Crystal	Space group	Case	experiment	Theory	Remark	Calculated Eg [eV]
zinc-blende GaP	No. 216	-	band gap = 2.26 eV (approximate)	HSE06@PBE	-	2.3
Ti₂CO (101̄0) surface	No. 166	4.3 Å film	-	GGA-PBEsol	-	0.0
orthorhombic GeS	-	-	band gap = 1.59 eV (single crystal, room-temperature absorption)	HSE06@PBE	-	1.7
hafnium tin sulfide HfSn₃S₈	No. 164	-	-	r²SCAN+D3(BJ)	-	1.0
antiperovskite La3InN	Pm-3m	-	-	r²SCAN+rVV10	-	0.0
HfSnS2Se2	Pm	sheet, 2 layers	-	HSE06	doubtful: the step to a band edge, which was taken from another method's bands, may not hold here	0.3
BiInSe₂Te	No. 160	sheet, 1 layer	-	GGA-PBEsol	-	0.8
GaAl2PSb2	P3m1	-	-	PBE+D3	doubtful: the gap is so narrow that the bands may be crossed or inverted	0.1
intermetallic AgCuZn₂ (110) surface	No. 123	4.3 Å film	-	PBE+D3	-	0.0
6H-ZnS (101̄0) surface	-	10.8 Å film	bulk ZnS (6H, P63mc): band gap = 3.84 eV	HSE06@PBE	-	2.2
hexagonal GeSb2Te4	R-3m	-	-	HSE06	-	0.5
PdSe2	Pa-3	(111) surface, 7.2 Å film	bulk PdSe2 (Pbca): band gap = 0.4 eV (powder, resistivity)	GGA-PBEsol	-	0.0